DFT results

We ran r2SCAN+U on Sr2Co2O5 [Pbam, orthorhombic] and found that its net moment is 0.00 μB per atom.

We ran r2SCAN meta-GGA on ScMnGa [Imma, orthorhombic] and found that its net moment is 0.00 μB per atom.

When Y3ScO4Br4 [Amm2, orthorhombic] is calculated with vdW-DF3-opt2, the net moment is 0.00 μB per atom.

We ran r2SCAN meta-GGA on KIOF4 [P21/m] and found that its net moment is 0.00 μB per atom.

We ran r2SCAN meta-GGA on ordered Ba0.5Sr0.5HfO3 [Cmcm, orthorhombic] and found that its net moment is 0.00 μB per atom.

When LiSc2Si2 [P4/mbm, tetragonal] is calculated with DFT (PBE), the net moment is 0.00 μB per atom.

When NaCaMo2O6 [Pmc21, orthorhombic] is calculated with r2SCAN meta-GGA, the net moment is 0.00 μB per atom.

We ran r2SCAN meta-GGA on Mn3Fe2Ga2 [I4/mmm, tetragonal] and found that its net moment is 0.00 μB per atom.

When VCrBeB2 [P42/mnm, tetragonal] is calculated with r2SCAN meta-GGA, the net moment is 0.47 μB per atom.

When ytterbium oxide chloride (YbOCl) [Pmmn, orthorhombic] is calculated with r2SCAN+rVV10 (remark: the magnetic order is undecided), the net moment is 0.33 μB per atom. Measurements on YbOCl (layered trigonal R-3m) find a saturation moment per atom of 0.5667 μB (single crystal, in a saturating field, in the basal plane, 1.8 K, vibrating sample magnetometry).

We ran r2SCAN meta-GGA on Ba2Sc2O5 [P4/mmm, tetragonal] and found that its net moment is 0.00 μB per atom.

When CuZn(OH)3Cl [P21/m] is calculated with r2SCAN+rVV10, the net moment is 0.00 μB per atom.

We ran r2SCAN meta-GGA on Ta2WSiC [Cmcm, orthorhombic] and found that its net moment is 0.00 μB per atom.

We ran HSE06 hybrid DFT on Sr3GeO4(O2) [P-42m] and found that its net moment is 0.00 μB per atom.

We ran r2SCAN meta-GGA on CsCrCl3 [I4/mcm] and found that its net moment is 0.80 μB per atom.

We ran r2SCAN meta-GGA on Fe2RhPd [I4/mmm, tetragonal] and found that its net moment is 1.96 μB per atom.

We ran r2SCAN+rVV10 on titanium(III) oxyfluoride (TiOF) [P4/mmm, tetragonal] (remark: the magnetic order is undecided) and found that its net moment is 0.00 μB per atom.

When beryllium diboride (BeB2) [P63/mmc, hexagonal] is calculated with DFT (PBE), the net moment is 0.00 μB per atom.

We ran r2SCAN+rVV10 on Cs2RbAlBr6 [Fm-3m, cubic] and found that its net moment is 0.00 μB per atom.

We ran r2SCAN+rVV10 on Rb2AuBr [Fm-3m, cubic] and found that its net moment is 0.00 μB per atom.

When CsAg2I2Cl [P4/mmm, tetragonal] is calculated with r2SCAN+rVV10, the net moment is 0.00 μB per atom.

When Ba3Pb2Ta2O12 [P4/mmm] is calculated with r2SCAN meta-GGA, the net moment is 0.00 μB per atom.

When LiTl3Mo2O8 [P63mc] is calculated with r2SCAN meta-GGA, the net moment is 0.00 μB per atom.

We ran r2SCAN+D4 on P2S6Br2 [C2, monoclinic] and found that its net moment is 0.00 μB per atom.

When nickel disulphide (NiS2) [C2/m, monoclinic] is calculated with DFT (PBE), the net moment is 0.00 μB per atom.

We ran r2SCAN meta-GGA on EuSb2O4Br [P4/mmm, tetragonal] (remark: the magnetic order is undecided) and found that its net moment is 0.00 μB per atom.

We ran r2SCAN meta-GGA on BaNi2Si4 [I4/mmm] and found that its net moment is 0.00 μB per atom.

When KSbTe2 [R-3m] is calculated with r2SCAN meta-GGA, the net moment is 0.00 μB per atom.

When nickel diphosphide (NiP2) [P21/c, monoclinic] is calculated with DFT (PBE), the net moment is 0.00 μB per atom.

We ran DFT (PBEsol) on Ti5Be2B4 [Immm, orthorhombic] and found that its net moment is 0.00 μB per atom.

When Co3Zn [Pm-3m, cubic] is calculated with r2SCAN meta-GGA, the net moment is 1.31 μB per atom.

When LiMn2N3 [P3112, trigonal] is calculated with r2SCAN meta-GGA, the net moment is 0.00 μB per atom.